Task: estimate the PBEsol result for Ag2VPO6 [C2/m] (at 2 GPa).
Answer: theoretical band gap 1.76 eV

Task: estimate the HSE06 result for GaAlB2N4 [Cm, monoclinic] (under biaxial strain of -0.8% in the (100) plane).
Answer: theoretical band gap 5.25 eV

Q: What does MVS give for In2Au4PBi [I4/mmm, tetragonal]?
A: The theoretical band gap is 0.00 eV.

Task: estimate the DD-r²SCANH result for sinoite (Si2N2O).
Answer: theoretical band gap 8.01 eV

Q: What does PBEsol give for the titanium niobium aluminum carbide Ti2NbAlC2 [P3m1, trigonal]?
A: The theoretical band gap is 0.00 eV.

Q: What does PBEsol give for LuAgSSe [R-3m, rhombohedral] (under biaxial strain of -1.5% in the (11-20) plane)?
A: The theoretical band gap is 1.33 eV.

Q: What does HISS give for intermetallic TiNi4 [I4/m, tetragonal]?
A: The theoretical band gap is 0.00 eV.

Task: estimate the DSH+SOC result for the strontium aluminum niobium oxide Sr2AlNbO6 [I4/m, tetragonal] (ε_[110] = -1.2%, uniaxial).
Answer: theoretical band gap 5.80 eV

Q: What does HISS give for intermetallic SrPt3Al2 [P6/mmm, hexagonal]?
A: The theoretical band gap is 0.00 eV.

Q: What does HSE06 give for MgYCuAsP [Cm, monoclinic]?
A: The theoretical band gap is 0.74 eV.

Q: What does HSE06+D3 give for In2Ga2SSe3 [Cm]?
A: The theoretical band gap is 1.59 eV.

Q: What does HSE06 give for Hf3GeO8 [C2/m, monoclinic] (same cell size and shape as Ti3GeO8) (remark: doubtful: the cells may differ in a second way, such as a distortion that only some of them made, so their differences needn't come from the stated change)?
A: The theoretical band gap is 4.89 eV.

Task: estimate the LDA+SOC result for SnGe4Si [Imm2, orthorhombic].
Answer: theoretical band gap 0.00 eV

Task: estimate the vdW-DF3-opt2 result for the calcium cadmium oxide Ca2CdO3 [Immm, orthorhombic].
Answer: theoretical band gap 0.93 eV

Task: estimate the HISS result for the lithium uranium oxide Li3UO4 [I4/mmm, tetragonal] (ε_[100] = +2%, uniaxial).
Answer: theoretical band gap 5.15 eV

Q: What does DD-RSH-CAM give for ordered Zn0.25Cd0.75Te [Amm2, orthorhombic]?
A: The theoretical band gap is 1.83 eV.

Task: estimate the r²SCAN result for ZrS2 [R-3m].
Answer: theoretical band gap 1.24 eV
As measured, ZrS2 (phase not stated) has a band gap of 1.68 eV (single crystal, 298 K, indirect, E perpendicular to c, optical transmission).

Q: What does HSE06 give for MgCdSe2 [I-42d]?
A: The theoretical band gap is 2.54 eV.

Task: estimate the HISS result for intermetallic Sr2CaAl [P4mm, tetragonal].
Answer: theoretical band gap 0.00 eV

Q: What does HISS give for intermetallic Rh2ZnAl [Fm-3m, cubic] (ε_[001] = +2%, uniaxial)?
A: The theoretical band gap is 0.00 eV.

Q: What does HSE06@PBE give for ilmenite-type MgGeO3?
A: The theoretical band gap is 5.72 eV.
Experimentally, MgGeO3 (Pbca) has an optical gap of 5.68 eV (polycrystal, 295 K, diffuse reflectance).

Q: What does HSEsol give for W3VSe4Te4 [Pmm2, orthorhombic]?
A: The theoretical band gap is 0.00 eV.

Task: estimate the LDA result for the tin carbide SnC [P3m1, trigonal] (under biaxial strain of +2.4% in the (0001) plane).
Answer: theoretical band gap 0.53 eV

Q: What does B1WC give for pyroxene-type BiGaO3 ((010)-plane biaxial strain: +1.5%, cell clamped out of plane)?
A: The theoretical band gap is 3.04 eV.